Simulation summary

Compound & Space group & System & Theory & Remark & Result & experimental value \\
\hline
SnGeO4 & - & sheet, +0.8% uniaxial strain along a shortest lattice vector & DFT-PBE & - & energy relative to the unstrained cell 0.538 meV/atom; uniaxial stress, positive in tension 0.941 N/m & - \\
SrCo2V2O8 & R-3 & - & PBE+U & - & formation energy -2.26 eV/atom & - \\
KSnS$_2$ & R$\bar{3}$m, rhombohedral & [0001] axis strained uniaxially by +3% & DFT-PBEsol & - & calculated band gap 0.00 eV & - \\
InGa$_3$Sb$_4$ & Pmm2, orthorhombic & - & DFT-PBE & - & density 5.322 g/cm³; mean distance to the nearest neighbour 2.715 Å; lattice constant a 4.482 Å; lattice constant b 8.966 Å; lattice constant c 6.297 Å; mean distance from the Ga site to its 4 nearest neighbours 2.707 Å & - \\
ScGa$_3$O$_6$ & Cm, monoclinic & (001)-plane biaxial strain: +2% & PET-OMAD-S (machine-learned potential) & - & volume 10.8 Å³/atom & - \\
Ba$_4$FeNiO$_8$ & Pc, monoclinic & (001)-plane biaxial strain: +0.75% & DFT-PBE & - & density of states within about 0.4 eV of the Fermi level 0.348 states/eV per atom; spin polarisation near the Fermi level 39.63 %; largest spin moment on one atom 2.530 μB; energy relative to the unstrained cell 0.104 meV/atom; mean in-plane stress, positive in tension 0.473 GPa & - \\
SnMgS$_2$ & P4mm, tetragonal & - & AM05 & - & calculated band gap 0.72 eV & - \\
Pt$_4$Ge$_3$Si$_3$ & Pm, monoclinic & - & SevenNet-0 (machine-learned potential) & - & formation energy -0.48 eV/atom & - \\
Ni$_7$Zn$_6$Ge$_2$ & Fd$\bar{3}$m, cubic & - & DFT-PBE & - & magnetic moment 0.00 μB/atom & - \\
hexagonal CdS & - & (0001)-plane biaxial strain: +1.6% & DFT-PBEsol & - & calculated band gap 0.92 eV & unstrained CdS (P63mc): band gap 2.5 eV (298 K) \\
ZrHfO$_4$ & P$\bar{4}$m2, tetragonal & - & DFT-PBEsol & doubtful: it includes the strain energy of another functional's geometry & formation energy -3.59 eV/atom & - \\
La$_2$Ag$_2$Hf$_3$O$_{10}$ & I4/mmm, tetragonal & using the La$_2$Ag$_2$Ti$_3$O$_{10}$ cell parameters & r2SCAN+rVV10 & - & calculated smallest direct gap 3.270 eV & - \\
Ag$_5$CuSn$_2$ & Pmm2, orthorhombic & [100] axis strained uniaxially by -1.5% & DFT-PBEsol & - & lattice constant a 4.641 Å; lattice constant b 5.844 Å; lattice constant c 5.136 Å; density 10.02 g/cm³; mean distance to the nearest neighbour 2.858 Å; shortest distance from Ag to its first shell of neighbours 2.843 Å & - \\
MnSe & R$\bar{3}$m, rhombohedral & - & DFT-HSE06 & - & largest spin moment on one atom 4.456 μB & - \\
KRuO$_4$ & I4$_1$/a, tetragonal & (110)-plane biaxial strain: +1.5% & DFT-PBEsol & doubtful: the average over energy may be far from the value at the Fermi level itself, and can even change the other way & density of states within about 0.4 eV of the Fermi level 0.538 states/eV per atom; spin polarisation near the Fermi level 55.37 % & - \\
Mn2TeO4 & P21/c & - & PBE+U & - & volume 15.4 Å³/atom & - \\
B12PbSn & P4/mmm & at 12 GPa & DFT-PBE & doubtful & electron effective mass 0.26 m_e & - \\
NbMoS$_4$ & - & atomically thin sheet & DFT-PBEsol & - & work function 6.06 eV & - \\
cubic TiC & - & (111)-plane biaxial strain: +3% & PET-OMat-S (machine-learned potential) & - & lowest optical phonon at the zone centre (negative if imaginary) 422.8 cm⁻¹ & - \\
CoCuAl$_4$ & R$\bar{3}$m, rhombohedral & - & DFT-PBE & - & formation energy -0.26 eV/atom & - \\
Ti$_3$Pt$_3$GeSi$_2$ & P$\bar{6}$2m, hexagonal & - & PBE+SOC & doubtful: it includes the strain energy of another functional's geometry & formation energy -0.87 eV/atom & - \\
NaLiNb$_2$O$_6$ & R3, rhombohedral & (0001)-plane biaxial strain: -2% & DFT-PBEsol & - & hole mass (harmonic mean over directions) 2.366 m_e; energy relative to the unstrained cell 6.674 meV/atom; mean in-plane stress, positive in tension -4.515 GPa & - \\
Mo6PtNi & P4/mmm & - & DFT-PBEsol & - & calculated band gap 0.00 eV & - \\
MgPbO$_3$ & R3c, rhombohedral & at a pressure of 5 GPa & DFT-PBEsol & - & volume 11.7 Å³/atom & - \\
RuRhAl$_2$ & P4/mmm, tetragonal & [110] axis strained uniaxially by +2% & MACE-MPA-0 (machine-learned potential) & - & volume 13.7 Å³/atom & - \\
FeSe & Fm-3m & at 3 GPa & DFT-PBEsol & - & bulk modulus 91 GPa & FeSe (P4/nmm) at ambient pressure: bulk modulus 31 GPa (high-resolution neutron powder diffraction) \\
CdZn$_3$O$_4$ & Cm, monoclinic & (100)-plane biaxial strain: -1% & PBE+D3 & - & electron effective mass 0.08 m_e & - \\
Eu$_2$Rh$_3$Sn$_5$ & Cmc2$_1$, orthorhombic & - & PBE+U & - & largest spin moment on one atom 6.720 μB & - \\
Hf$_2$CSi & R$\bar{3}$m, rhombohedral & - & PET-OMAD-S (machine-learned potential) & - & lowest optical phonon at the zone centre (negative if imaginary) 118.4 cm⁻¹ & - \\
1T-PdTe$_2$ & - & - & r2SCAN+rVV10 & - & volume 24.6 Å³/atom & volume 23.90 Å³/atom (113 K, diffraction) \\
Hf$_2$TiC$_3$ & I4/mmm, tetragonal & - & optB88-vdW & - & density of states within about 0.2 eV of the Fermi level 0.136 states/eV per atom & - \\
Zn$_3$S$_2$Se & P3m1, trigonal & (11$\bar{2}$0)-plane biaxial strain: -2.4% & DFT-PBE & - & lattice constant a 3.867 Å; lattice constant c 9.376 Å; density 4.545 g/cm³; mean distance to the nearest neighbour 2.344 Å; shortest distance from Se to its first shell of neighbours 2.411 Å; longest distance from Se to its first shell of neighbours 2.444 Å & - \\